Simulation summary

Formula  Space group  Case  Theory  Remark  Transverse speed of sound in a polycrystal [km/s]  Elastic Debye temperature [K]  expt.
hexagonal Ni<sub>7</sub>Pd<sub>2</sub>  P-62m, no. 189  -  PBEsol  -  1.971  293.8  -
VAg6In  P4/mmm  -  r2SCAN  not the ground state  1.651  212.6  -
monoclinic ZnTlGaSe<sub>2</sub>Te<sub>2</sub>  C2, no. 5  -  r2SCAN  -  1.759  187.7  -
orthorhombic Mn<sub>3</sub>Co<sub>2</sub>PtNi<sub>2</sub>  Fmm2, no. 42  -  r2SCAN  doubtful: it relaxed to a cell whose proportions differ from the given one's by over 8%  2.736  390.7  -
Yb4P2O  I4/mmm  -  PBEsol  -  2.434  295.2  -
orthorhombic Y<sub>2</sub>SbTe  Imma, no. 74  -  MACE-MPA-0 (machine-learned potential)  -  2.267  242.7  -
monoclinic Li<sub>2</sub>PbGeS<sub>3</sub>Se  Cc, no. 9  -  PET-OMat-S (machine-learned potential)  -  2.002  233.7  -
orthorhombic CZGeS  Ama2, no. 40  -  PET-MAD-S 1.6 (machine-learned potential)  -  2.724  342.6  Cu2ZnGeS4 (I-42m): Debye temperature 340 K (polycrystal, from elastic constants, from ultrasonic pulse-echo speeds of sound)
CoPtAl2  P1  -  SevenNet-l3i5 (machine-learned potential)  -  2.474  348.6  -
hexagonal W<sub>2</sub>Mn<sub>3</sub>Au  P6<sub>3</sub>/mmc, no. 194  -  PBEsol  -  2.182  311.2  -
tetragonal Fe<sub>4</sub>Ga<sub>3</sub>Ge  P4/mmm, no. 123  -  PBEsol  -  3.219  473.0  -
Ge2Bi2Te5  P1  P1 order with 61% unlike pairs  PET-OMat-S (machine-learned potential)  -  1.421  144.5  -
monoclinic ScBiSe<sub>3</sub>  P2<sub>1</sub>/m, no. 11  -  HSE06  -  1.651  178.7  -
La2CoIr3B4C2  P42/mcm  -  MACE-MPA-0 (machine-learned potential)  -  2.494  356.4  -
trigonal MoMnGaC  P-3m1, no. 164  -  PBEsol  -  3.529  512.0  -
monoclinic CsAlSe<sub>2</sub>  C2/c, no. 15  lattice fixed to that of CsGaSe<sub>2</sub>  PBEsol  -  1.377  141.9  -